Calculated properties

Calculations on the (100) surface of Sr4Bi2O (I4/mmm) (5.1 Å film) with DFT-PBEsol (remark: doubtful: it includes the strain energy of another functional's geometry) yield an E_surf of 0.70 J/m^2.
Calculations on HfTiW₂O₈ (#1) with DFT-r2SCAN yield a calculated bandgap of 0.00 eV.
Calculations on Mg4GaBi (R-3m) with PET-MAD-S 1.6 (machine-learned potential) yield an elastic constant C44 of 24.92 GPa.
Calculations on Cs₄PbCl₆ (#167) with DFT-PBE yield a lattice parameter along the a axis of 13.48 Å, a c of 16.83 Å, a volumetric mass density of 3.580 g/cm^3, an average nearest-neighbor distance of 3.165 Å and an average nearest-neighbor distance around Cs (CN = 6) of 3.596 Å. As measured, it has a = 13.182, c = 16.641 Å.
Calculations on a Bi-for-Te substitution in 1T-platinum ditelluride (substitution level 1/18) with optB88-vdW (remark: doubtful: it includes the strain energy of another functional's geometry) yield a substitutional energy of 0.03 eV.
Calculations on rock-salt SnSe (Fm-3m) with PET-OMat-S (machine-learned potential) yield an atomic volume of 27.8 Å³/atom. Experiment gives it a volume of 27.27 Å³/atom (diffraction).
With PBEsol+D3, we obtain for a neutral As monovacancy (next to 4 Al) in GaAl₂As₃ (#156) (cell size N_atoms = 24) (remark: doubtful: the moment doesn't fit the electron count, so bands are partly filled on this k-mesh) a cell spin magnetic moment of 0.778 Bohr magnetons and a maximum site-projected spin moment of 0.148 Bohr magnetons.
With MACE-MPA-0 (machine-learned potential), we obtain for Ag₃Cu₃Sn₂ (#25) a Hill-averaged shear modulus GH of 22.30 GPa and a VRH-averaged elastic modulus E of 61.18 GPa.
With MACE-MPA-0+D3(BJ) (machine-learned potential), we obtain for a Cl-for-O substitution (next to 1 Cd and 3 Mg) in MgCdZnO₃ (#1) (substitution level 1/12) a substitutional energy of 1.90 eV.
With DFT-PBE, we obtain for the (11-20) surface of InGaSb2 (P3m1) (6.8 Å film) a VBM depth below vacuum of 4.89 eV.
Calculations on a (10-10) film of CrTe (about 10 Å thick, with S for the outermost Te) with r2SCAN+rVV10 yield a workfunction of 4.65 eV.
With DFT-PBEsol, we obtain for the (110) surface of zinc-blende SiGe (F-43m) (21.8 Å film, hydrogen-capped) a conduction band minimum below the vacuum level of 3.68 eV.